formula; symmetry; system; theory; remark; result; lab value
orthorhombic barium disilicide; No. 62; (010) biaxial strain, ε_∥ = +1.6%, ε_⊥ = 0; PBEsol; doubtful; static dielectric constant 20; -
CN3Ti4; No. 166; -; HSE06; doubtful: it includes the strain energy of another functional's geometry; E_form -1.7 eV atom⁻¹; -
RuPtO4; Cmmm; -; HSE12s+SOC; -; "arithmetic mean of the Voigt and Reuss shear moduli 116.2 GPa; Hill Young's modulus E_H 309.0 GPa; ν_VRH 0.329; v_L (polycrystal) 6.899 km/s; polycrystalline transverse sound velocity 3.480 km/s; Debye temperature (elastic) 532.4 K"; -
As2CrTi; No. 164; lattice fixed to that of CrHfAs2; r2SCAN; -; magnetization M 0.0 μB/atom; -
BaO3PtSr; No. 12; -; MACE-MPA-0 (machine-learned potential); -; volume per atom 17 Å³ per atom; -
Mg2SeCl2; P-3m1; -; rev-vdW-DF2; -; volume per atom 22 Å³ per atom; -
Al3NiTa2; No. 194; under 20 GPa pressure; SOGGA; -; volume per atom 13 Å³ per atom; -
WMo3S6Te2; P3m1; +2.4% biaxial strain in the (0001) plane, other dimensions held; rVV10; -; lowest q = 0 optical phonon frequency ν_opt (minus sign if imaginary) 14.75 1/cm; -
Ge5Si; No. 115; -; PET-OMAD-S (machine-learned potential); -; "average lattice thermal conductivity at 300 K 28.94 W m⁻¹ K⁻¹; basal-plane (⊥ c) lattice thermal conductivity at T = 300 K 33.40 W m⁻¹ K⁻¹; lattice thermal conductivity parallel to c (300 K) 20.02 W m⁻¹ K⁻¹; mean κ_lat of the monoisotopic crystal at T = 300 K 31.79 W m⁻¹ K⁻¹"; -
Cr4MoSc; No. 216; -; PBEsol; -; "density of states N(E) averaged over approximately E_F ± 0.2 eV 0.668 states/eV per atom; arithmetic mean of the Voigt and Reuss shear moduli 79.63 GPa; Hill Young's modulus E_H 213.2 GPa; elastic tensor component C11 315.0 GPa; elastic tensor component C12 172.9 GPa; elastic tensor component C44 85.93 GPa"; -
CdI2-type hafnium disulfide; -; under 8 GPa pressure; LDA; -; volume per atom 18 Å³ per atom; -
C15 NbCo2; Fd-3m; -; PBEsol; -; density of states N(E) averaged over approximately E_F ± 0.2 eV 1.564 states/eV per atom; -
B19 WIr; Pmma; +1.6% biaxial strain in the (001) plane; r2SCAN; -; lowest q = 0 optical phonon frequency ν_opt (minus sign if imaginary) 71.67 1/cm; -
ScPdSi; P63/mmc; on the lattice of LaPdSi; PBEsol; -; "density of states N(E) averaged over approximately E_F ± 0.2 eV 0.891 states/eV per atom; unscreened plasma energy averaged over polarisation directions 4.617 eV; ω_p (basal plane) 5.260 eV; Drude ħω_p (c-axis component) 2.936 eV; orientationally averaged ρλ figure of merit 12.41 10⁻¹⁶ Ω m²; ab-plane ρ × λ 10.42 10⁻¹⁶ Ω m²"; -
LiAlSe2; R-3m; -; PBEsol; -; "lowest q = 0 optical phonon frequency ν_opt (minus sign if imaginary) 108.7 1/cm; one-third of the trace of the high-frequency dielectric tensor 7.291; average lattice thermal conductivity at 300 K 3.546 W m⁻¹ K⁻¹; basal-plane (⊥ c) lattice thermal conductivity at T = 300 K 4.508 W m⁻¹ K⁻¹; lattice thermal conductivity parallel to c (300 K) 1.622 W m⁻¹ K⁻¹; mean κ_lat of the monoisotopic crystal at T = 300 K 3.619 W m⁻¹ K⁻¹"; -
Cl5FSrZn2; No. 8; -; r2SCAN; doubtful; direction-averaged hole mass m_h (harmonic mean) 2.895 m₀; -
AgCaGaY; No. 216; -; PET-MAD-S 1.6 (machine-learned potential); -; B_0 52 GPa; -
LiPS; No. 11; -; LDA; -; volume per atom 18 Å³ per atom; -
ordered Ga0.8Al0.2Sb; No. 44; shear strain of +2.25% between the [001] and [010] directions; HSE06; -; calculated bandgap 0.9 eV; Ga0.8Al0.2Sb (alloy, F-43m): band gap 0.94 eV (300 K, cast ingot, p-type 8.6e17 to 2.8e18 cm-3, optical)
ordered TaMo0.5W1.5; No. 65; -; r2SCAN; -; "mass per unit volume 17.00 g/cm^3; mean distance to the closest neighbouring atom 2.747 Å; unit cell dimension a 3.191 Å; cell length b 4.561 Å; unit-cell parameter c 13.55 Å; average Mo-site bond length (8 nearest neighbors) 2.747 Å"; -
L21 Co2MnSi; -; -; LDA; -; magnetization M 1.2 μB/atom; saturation moment per atom 1.225 μB
C2MgO6Sr; No. 148; -; MACE-MPA-0 (machine-learned potential); -; "arithmetic mean of the Voigt and Reuss shear moduli 33.89 GPa; Hill Young's modulus E_H 88.74 GPa; elastic tensor component C11 172.1 GPa; elastic tensor component C12 63.25 GPa; elastic tensor component C13 48.63 GPa; elastic tensor component C33 83.84 GPa"; -
Ca2HfLi2Se5; No. 12; -; r2SCAN; -; CBM effective mass 0.43 m₀; -
Ba2GaO6Ta; No. 225; -; PET-MAD-S 1.6 (machine-learned potential); without LO-TO splitting; highest-frequency Γ mode without LO–TO splitting 784 1/cm; -
MnGa2S4; I-4; +3% biaxial strain in the (001) plane; MGGAC; -; magnetization M 0.7 μB/atom; -
Al3As2P; No. 44; +3% equibiaxial strain in (001); r2SCAN; -; "longest P bond length in the first coordination shell 2.419 Å; (001) out-of-plane strain -2.986 %"; -
BIn4Sb5; No. 160; -; SevenNet-0 (machine-learned potential); -; volume per atom 33 Å³ per atom; -
Ru2TaV3; No. 123; -; PET-OMAD-S (machine-learned potential); without LO-TO splitting; highest-frequency Γ mode without LO–TO splitting 296 1/cm; -
LuAl; Pm-3m; -0.8% uniaxial strain along [001]; optB86b-vdW; without LO-TO splitting; highest-frequency Γ mode without LO–TO splitting 235 1/cm; -
AgCaSe4SrY; No. 10; -; SevenNet-l3i5 (machine-learned potential); -; "arithmetic mean of the Voigt and Reuss shear moduli 21.16 GPa; Hill Young's modulus E_H 55.73 GPa; maximum zone-centre vibrational frequency of the computational cell 206.6 1/cm; mixing energy relative to Ca2YAgSe4 and Sr2YAgSe4 in the P2/m structure -8.250 meV per atom; ν_VRH 0.317; v_L (polycrystal) 3.984 km/s"; -
ordered Mg0.5Zn0.5Te; No. 115; +1% equibiaxial strain in (100); AM05; -; "E_strain 1.561 meV per atom; average of the two in-plane principal stresses (tension taken as positive) 0.717 GPa"; -
SrCu2O2; I41/amd; -2% uniaxial strain along [001]; TM; -; calculated bandgap 1.7 eV; unstrained SrCu2O2 (I41/amd): band gap 3.3 eV